At the DFT-LDA level, CdNiO2 in P3m1 shows a V/N of 13 A^3/atom. At the revPBE level, ordered Sc0.5Al0.5N(11-20) in P3m1 (10.0 Å film) shows an ionization potential (IP) of 4.1 eV. At the PBE+D3(BJ) level, an isolated sheet of SiS2 in P21/c (3 layers) shows an average nearest-neighbor distance ⟨dNN⟩ of 2.139 angstrom, a geometric thickness (center to center of the outermost atoms) of 15.23 angstrom and a mean interlayer distance of 6.041 angstrom. According to r²SCAN, ordered In0.6Ga0.4P0.4As0.6(11-20) in R3m (6.2 Å film) has an ionization potential (IP) of 5.3 eV. At the HSE06@PBE level, GeC3 in P-4m2 shows a calculated VBM–CBM gap of 2.3 eV. At the GGA-PBEsol level, cinnabar HgTe(10-10) (14.3 Å film) shows an average nearest-neighbor distance ⟨dNN⟩ of 2.741 angstrom, a slab thickness between the outermost nuclei of 12.32 angstrom and a shortest interatomic contact of 2.717 angstrom. According to GGA-PBE, a (110) thin film of AlAs (about 12 Å thick, with Sb for the outermost As) has an average nearest-neighbor distance ⟨dNN⟩ of 2.489 angstrom, a geometric thickness (center to center of the outermost atoms) of 11.16 angstrom and a minimum distance d_min from a substitution site to any atom in the rest of the slab of 2.602 angstrom. At the GGA-PBEsol level, the neutral v_O defect (site 1 of 8) in Hf2TiVO8 in Pm (24-atom cell) shows a mean outward displacement of first-shell atoms from the defect site of 0.023 angstrom and a maximum displacement of a host atom from its unrelaxed position of 0.374 angstrom. According to GGA-PBEsol, Nb2CN(001) in Pmmn (12.5 Å film) has a work function φ of 3.5 eV. According to PBE+D3(BJ), Sc2F3Br3 in R3 has an E_form of -2.9 eV atom⁻¹. At the GGA-PBE level, the (010) face of zuktamrurite (FeP2) (11.2 Å film) (remark: doubtful: it includes the strain energy of another functional's geometry) shows a surface formation energy of 1.7 J/m2. According to r²SCAN, Y2AlSi2(100) in Immm (12.2 Å film) has an electronic DOS in a window of about ±0.2 eV centered on the Fermi energy of 0.544 states/eV per atom. At the r²SCAN+SOC level, the neutral V_In defect (12-fold site) in AuIn4 in I4/mmm (25-atom cell) shows an electronic DOS in a window of about ±0.4 eV centered on the Fermi energy of 0.403 states/eV per atom. At the RPBE level, the (100) surface of TiCoSi in Pnma (12.2 Å film) shows an electronic DOS in a window of about ±0.2 eV centered on the Fermi energy of 0.932 states/eV per atom. According to r²SCAN, a neutral O vacancy (next to 2 Si and 1 Sn) in SnSi3O8 in Cmmm (24-atom cell, from the pure elements) has an energy of formation of 5.1 eV. According to GGA-PBEsol, BeOs2Si(110) in Fm-3m (8.1 Å film) has a work function φ of 5.1 eV. According to r²SCAN, Hf substituting for Cu in Cu in Fm-3m (1 in 27) has a unit-cell parameter a of 3.621 angstrom, an average distance from the impurity site to the 12 nearest atoms of 2.612 angstrom and a relative variation of the volume per atom of 3.609 %. At the GGA-PBE level, a neutral Ga vacancy (site 1 of 2) in InGa2AlO6 in R3 (40-atom cell, from the pure elements) (remark: doubtful: it includes the strain energy of another functional's geometry) shows an energy of formation of 8.5 eV. Measurements on undoped BN (zinc blende, F-43m) find a band gap of 6.36 eV (8 K, luminescence excitation spectroscopy). According to PBE+D3(BJ), the C_N defect in c-BN (1 in 27) has a calculated largest gap near EF of 4.135 eV and a calculated highest occupied to lowest unoccupied eigenvalue gap of 0.000 eV. At the GGA-PBEsol level, Nb2VCN2 in I4/mmm shows a min. optical phonon freq. at Γ (imag. as negative) of 125.0 1/cm. According to GGA-PBE, ordered Hf0.5Zr0.5N(010) in C2/m (8.1 Å film) has a work function φ of 3.3 eV. According to GGA-PBE, the N_C defect in Nb4C2PS in P-6m2 (under +2.4% of biaxial strain in the (0001) plane, 1 in 8) has a unit-cell parameter a of 3.382 angstrom, a lattice constant c of 11.37 angstrom, an average distance from the impurity site to the 6 nearest atoms of 2.246 angstrom and a relative variation of the volume per atom of -0.139 %. At the PBEsol+D3(BJ) level, a neutral Bi-on-Sb antisite in BiSbTe3 in C2/m (30-atom cell) shows a calculated highest occupied to lowest unoccupied eigenvalue gap of 0.083 eV. At the GGA-PBE level, LaSi2TaO8(100) in I-4m2 (6.9 Å film) shows an ionization potential (IP) of 7.2 eV.